* monoclinic Nb2Gd4Na2K2O13 [C2/c, monoclinic]: DFT-r2SCAN (remark: the magnetic order is undecided) magnetic moment per atom 0.00 μB per atom
* trigonal Ge3Te2Se [P-3m1, trigonal]: HSE06+D3 cell volume per atom 23.6 Å3/atom
* monoclinic Nb5C2 [C2/c, monoclinic], single arsenic impurity atom: DFT-r2SCAN solution energy of As on the C site 0.19 eV, enthalpy of solution of As substituting for C at the solubility limit 2.22 eV, As_C defect relaxation volume ΔV_rel 14.7 Å3
* V2Mo2C3 [C2/m]: DFT-PBEsol cell volume per atom 10.4 Å3/atom
* (20-1) monoclinic SrCaO4 surface [C2, monoclinic]: DFT-r2SCAN E_ads(F) with this run's functional -1.422 eV
* antifluorite potassium monoxide [Fm-3m, cubic]: r2SCAN+rVV10 cell volume per atom 21.1 Å3/atom; vs measured: volume 22.22 Å³/atom (diffraction)
* C49 HfSi2 [Cmcm], (001) surface: DFT-r2SCAN WF 4.37 eV; vs measured: HfSi2 (Cmcm): work function 4.51 eV (298 K)
* orthorhombic CdHf2N [Cmcm, orthorhombic]: DFT-r2SCAN magnetic moment per atom 0.00 μB per atom
* V5GeSi2 [Fmmm]: DFT-r2SCAN E_f -0.57 eV atom⁻¹
* triclinic In5Lu6SbO18 [P1, triclinic]: r2SCANh calculated band gap Eg 1.96 eV
* (010) orthorhombic BiSb3S6 surface [Pmc21, orthorhombic]: band alignment in G0W0 (on r2SCAN's bands) IP (G0W0) 6.85 eV, E_vac − E_CBM (G_0W_0) 5.02 eV
* SrLa2Fe6Si6 [I4/mmm]: DFT-r2SCAN E_f -0.40 eV atom⁻¹
* orthorhombic InScS3 [Cmc21, orthorhombic], start: r²SCAN: G₀W₀@r2SCAN lowest direct QP gap from one-shot GW starting from r2SCAN 3.42 eV, direct QP gap minus fundamental QP gap (G_0W_0 from r2SCAN) 0.10 eV
* pyrite-type MgSe2: r2SCAN+rVV10 static relative permittivity 9.9
* (11-20) CuPt-ordered AlGaAs2 surface [R3m, rhombohedral]: DFT-r2SCAN (remark: on (11−20), C next to Al, H to As) r2SCAN activation energy for dissociation of adsorbed CH4 1.49 eV, r²SCAN barrier height Eb for dissociative chemisorption of gaseous CH4 1.398 eV, dissociative chemisorption energy of CH4 with fragments on neighbouring sites at the r²SCAN level 0.04 eV, transition-state energy ETS for dissociative adsorption of CH4 (r²SCAN) 1.40 eV
* trigonal Hf2ScN3 [P-3m1, trigonal], C_i: DFT-r2SCAN change in total magnetic moment of the cell on adding one C atom 0.00 μB
* Pm16MoSe7O48 [P-1]: DFT-r2SCAN (remark: 4f moments left out) magnetic moment per atom 0.00 μB per atom
* orthorhombic Sn4Ag4Ba3 [Immm, orthorhombic], slab: large: DFT-r2SCAN (remark: −1.74 eV on another face) Ead of S using r²SCAN -2.31 eV
* monoclinic MoAs2O7 [P21/c, monoclinic]: r2SCAN+D4 elongation of the Wulff shape 1.15, equilibrium morphology flatness 3.73, relative area of the most exposed facet family in the Wulff construction 64 %, mean specific surface energy of the Wulff polyhedron 0.31 J m⁻², formation energy of a 5-nanometer particle -1.550 eV atom⁻¹, Wadell sphericity of the Wulff polyhedron 0.66
* tetragonal AlGa4Fe [I4/mcm, tetragonal]: DFT-r2SCAN shear modulus 51 GPa, Young's modulus of elasticity 129 GPa
* orthorhombic GaAu2Sr [Pnma, orthorhombic], compare: mixture: DFT-PBEsol volume V from the PBE functional revised for solids (PBEsol) 21.38 Å3/atom, PBEsol formation energy -0.625 eV atom⁻¹
* ZrTa3C4 [I4/mmm], (100) surface: DFT-r2SCAN r2SCAN molecular adsorption energy of H2O -0.71 eV
* scheelite-type barium tungstate [I41/a, tetragonal]: DFT-HSE06 (remark: without LO-TO splitting) highest-frequency Γ mode without LO–TO splitting 960 1/cm; vs measured: highest zone-centre phonon 925 cm⁻¹ (spontaneous Raman)
* Cu3PSe2S2 [Pmn21]: DFT-HSE06 calculated Eg^dir 1.58 eV, calculated fundamental gap including spin–orbit effects 1.56 eV